Simulation summary

## SnGe5Te6 (space group P2/m)
PBEsol results
volume: 26.6 Å³/atom

## CaGe₂Mn₂Sc (space group P3̄m1)
r2SCAN results
volume: 19.6 Å³/atom

## BaO₆PRh (space group P3̄1c)
MACE-MPA-0 (machine-learned potential) results
volume: 14.2 Å³/atom

## BiO₂SeY (space group Cmcm), +2.4% (100) biaxial strain
r2SCAN results
volume: 18.6 Å³/atom

## NiGa4 (space group P3121)
PBEsol results
volume: 15.8 Å³/atom

## Au₃Cu (space group Pmmn)
PBEsol results
volume: 15.7 Å³/atom
measured: Au3Cu (Pm-3m): volume = 15.76 Å³/atom (diffraction)

## CoHfNbSi₂ (space group C2/m), -3% (010) biaxial strain
PET-OMat-S (machine-learned potential) results
volume: 14.5 Å³/atom

## PtSiTa (space group Pnma)
r2SCAN results
volume: 15.1 Å³/atom